DFT-PBEsol run on Co3Pt2Cu3 (space group P-4m2) finished: cell parameter a = 3.642 Å, c-axis lattice parameter = 7.272 Å
DFT (r2SCAN) run on SnSi7 (space group P-4m2), P substituting for Si (site 2 of 4), 1 in 28 finished: cell parameter a = 3.951 Å, c-axis lattice parameter = 11.04 Å, mean distance between the dopant and its 4 nearest neighbours = 2.348 Å, change in average atomic volume = -0.732 %
PBE+D3(BJ) run on TiSn3S4Se4 (space group P3m1), Sb substituting for Sn (next to 6 Se), 1 in 9 finished: cell parameter a = 3.680 Å, c-axis lattice parameter = 23.60 Å, mean distance between the dopant and its 6 nearest neighbours = 2.717 Å, change in average atomic volume = 0.006 %
DFT (LDA) run on FeB-type TiSi (space group Pnma) finished: cell parameter a = 6.410 Å, unit-cell edge length b = 3.596 Å, c-axis lattice parameter = 4.930 Å [expt.: a = 6.55, b = 3.64, c = 4.99 Å (published cell of synthetic TiSi, on the paper's own axes)]
DFT-PBEsol run on CuAu-ordered GaP0.5As0.5, S_P, 1 out of 8 finished: cell parameter a = 3.940 Å, c-axis lattice parameter = 5.555 Å, mean distance between the dopant and its 4 nearest neighbours = 2.462 Å, change in average atomic volume = 1.002 %
DFT (r2SCAN) run on Al5P2As2Sb (space group Imm2) finished: cell parameter a = 4.028 Å, unit-cell edge length b = 4.029 Å, c-axis lattice parameter = 28.43 Å
DFT-PBEsol run on YInAlGaO6 (space group R3), Zn_In, 1 out of 4 finished: cell parameter a = 5.256 Å, c-axis lattice parameter = 13.26 Å, mean distance between the dopant and its 6 nearest neighbours = 2.153 Å, change in average atomic volume = -0.915 %
DFT-PBE run on TaC (space group I4/mmm) finished: cell parameter a = 3.166 Å, c-axis lattice parameter = 4.482 Å, ρ = 14.27 g cm⁻³, avg. NN distance rNN = 2.239 Å, average bond length from Ta to its 6 closest atoms = 2.239 Å [expt.: TaC (Fm-3m): density 14.48 g/cm³ (theoretical density)]
DFT-PBEsol run on ordered TiSi0.5Ge0.5 (space group P2/m), Zn_Ge, +1.5% biaxial strain in the (001) plane (indexed on the ordered cell), 1 in 6 finished: cell parameter a = 2.866 Å, unit-cell edge length b = 3.828 Å, c-axis lattice parameter = 5.533 Å, mean distance between the dopant and its 12 nearest neighbours = 2.777 Å, change in average atomic volume = -0.492 %
DFT (LDA) run on hafnon (HfSiO4), Zr_Hf, 1 out of 6 finished: cell parameter a = 6.535 Å, c-axis lattice parameter = 5.939 Å, mean distance between the dopant and its 8 nearest neighbours = 2.171 Å, change in average atomic volume = 0.147 %
DFT-PBEsol run on In3GaN2As2 (space group P-4m2), Sn_As (site 2 of 3), with 12.5% tin finished: cell parameter a = 3.788 Å, c-axis lattice parameter = 22.56 Å, mean distance between the dopant and its 4 nearest neighbours = 2.584 Å, change in average atomic volume = 1.813 %
DFT-PBEsol run on In5N2P2As (space group I-4m2), Sn_In (next to 4 P), with 20% tin finished: cell parameter a = 3.953 Å, c-axis lattice parameter = 27.93 Å, mean distance between the dopant and its 4 nearest neighbours = 2.519 Å, change in average atomic volume = 1.714 %
DFT (r2SCAN) run on SrAg2 (space group Imma) finished: cell parameter a = 4.810 Å, unit-cell edge length b = 7.704 Å, c-axis lattice parameter = 8.280 Å [expt.: a = 4.817, b = 7.71, c = 8.263 Å (diffraction, on the paper's own axes)]
DFT-PBEsol run on ordered Ta0.5Nb0.5C (space group P1) finished: cell parameter a = 3.143 Å, unit-cell edge length b = 5.446 Å, c-axis lattice parameter = 8.313 Å
DFT (r2SCAN) run on Ti3PdSi4 (space group Pm), Bi substituting for Si (site 4 of 4), 6.25% Bi finished: cell parameter a = 5.063 Å, unit-cell edge length b = 3.658 Å, c-axis lattice parameter = 6.707 Å, mean distance between the dopant and its 9 nearest neighbours = 2.854 Å, change in average atomic volume = 4.315 %
DFT-PBE run on IrWO5 (space group Amm2), Nb_W, 1 out of 4 finished: cell parameter a = 3.789 Å, unit-cell edge length b = 3.949 Å, c-axis lattice parameter = 12.53 Å, mean distance between the dopant and its 6 nearest neighbours = 1.996 Å, change in average atomic volume = 0.667 %
DFT-PBE run on wurtzite BAs (space group P63mc), Sn_As, doped at 1 in 18, biaxially strained by -2% in the (0001) plane finished: cell parameter a = 3.321 Å, c-axis lattice parameter = 5.671 Å, mean distance between the dopant and its 4 nearest neighbours = 2.202 Å, change in average atomic volume = 0.844 %
DFT-PBEsol run on HfCoPt6 (space group P4/mmm) finished: cell parameter a = 3.919 Å, c-axis lattice parameter = 7.812 Å
DFT (r2SCAN) run on NaScSe2O6 (space group Pnma), Hf_Sc, 1 out of 4 finished: cell parameter a = 12.68 Å, unit-cell edge length b = 5.477 Å, c-axis lattice parameter = 8.201 Å, mean distance between the dopant and its 6 nearest neighbours = 2.081 Å, change in average atomic volume = -0.653 %
DFT-PBEsol run on Ru3Ag (space group P4/mmm) finished: cell parameter a = 2.687 Å, c-axis lattice parameter = 7.849 Å, ρ = 12.05 g cm⁻³, avg. NN distance rNN = 2.643 Å, minimum interatomic distance = 2.628 Å
DFT-PBE run on CoNiSi4 (space group R-3m) finished: cell parameter a = 3.805 Å, c-axis lattice parameter = 18.65 Å, ρ = 4.899 g cm⁻³, avg. NN distance rNN = 2.311 Å, minimum interatomic distance = 2.296 Å
DFT-PBEsol run on In5AlN6 (space group Cm), Hg_In (site 4 of 5), 1 out of 15 finished: cell parameter a = 12.78 Å, unit-cell edge length b = 3.442 Å, c-axis lattice parameter = 8.249 Å, mean distance between the dopant and its 4 nearest neighbours = 2.283 Å, change in average atomic volume = 0.450 %
DFT (r2SCAN) run on ordered Mg0.25Zn0.75O (space group P3m1), Y_Mg, 1 out of 4 finished: cell parameter a = 3.316 Å, c-axis lattice parameter = 10.34 Å, mean distance between the dopant and its 4 nearest neighbours = 2.126 Å, change in average atomic volume = 3.755 %
DFT (r2SCAN) run on Tl3SbS3 (space group R3m), P substituting for S, 1 in 12 finished: cell parameter a = 9.706 Å, c-axis lattice parameter = 7.485 Å, mean shortest interatomic distance from the doping site = 2.501 Å, change in average atomic volume = -0.234 %
DFT-PBE run on ordered Si0.875Ge0.125 (space group Cm), In_Ge, 1 out of 4 finished: cell parameter a = 14.56 Å, unit-cell edge length b = 3.866 Å, c-axis lattice parameter = 6.757 Å, mean distance between the dopant and its 4 nearest neighbours = 2.544 Å, change in average atomic volume = 1.403 %
DFT (r2SCAN) run on TiSiN2O (space group P21), Sc_Ti, with 25% scandium finished: cell parameter a = 5.667 Å, unit-cell edge length b = 5.031 Å, c-axis lattice parameter = 5.739 Å, mean distance between the dopant and its 4 nearest neighbours = 2.050 Å, change in average atomic volume = 2.604 %
DFT (LDA) run on SC16 GaAs (space group Pa-3), Si_As, 1 out of 16 finished: cell parameter a = 6.876 Å, mean distance between the dopant and its 4 nearest neighbours = 2.414 Å, change in average atomic volume = -0.638 %
DFT-PBEsol run on ordered AlTe0.5Se0.5, As_Se in a sheet, 1 out of 9 finished: cell parameter a = 3.912 Å, distance between the outermost atomic planes = 5.043 Å, mean distance between the dopant and its 3 nearest neighbours = 2.455 Å, areal strain based on area per atom = 0.795 %
DFT-PBE run on BaSr2MgGe2O8 (space group P-3m1), F_O (2-fold site), 1 out of 16 finished: cell parameter a = 5.687 Å, c-axis lattice parameter = 7.321 Å, mean shortest interatomic distance from the doping site = 2.217 Å, change in average atomic volume = 1.912 %
rev-vdW-DF2 run on GeBi2Sb2Te7 (space group P3m1), Br_Te (site 2 of 7), 1 out of 21 finished: cell parameter a = 4.369 Å, c-axis lattice parameter = 23.59 Å, mean distance between the dopant and its 3 nearest neighbours = 3.104 Å, change in average atomic volume = 0.542 %
DFT (r2SCAN) run on Zr2N (space group P42/mnm), C_N, 1 out of 8 finished: cell parameter a = 5.425 Å, c-axis lattice parameter = 3.318 Å, mean distance between the dopant and its 6 nearest neighbours = 2.297 Å, change in average atomic volume = 0.761 %
DFT-PBEsol run on hexagonal Laves phase TaFe2, Ru_Fe (site 2 of 2), with 4.17% ruthenium (remark: doubtful) finished: cell parameter a = 4.708 Å, c-axis lattice parameter = 7.772 Å, mean distance between the dopant and its 6 nearest neighbours = 2.446 Å, change in average atomic volume = 0.934 %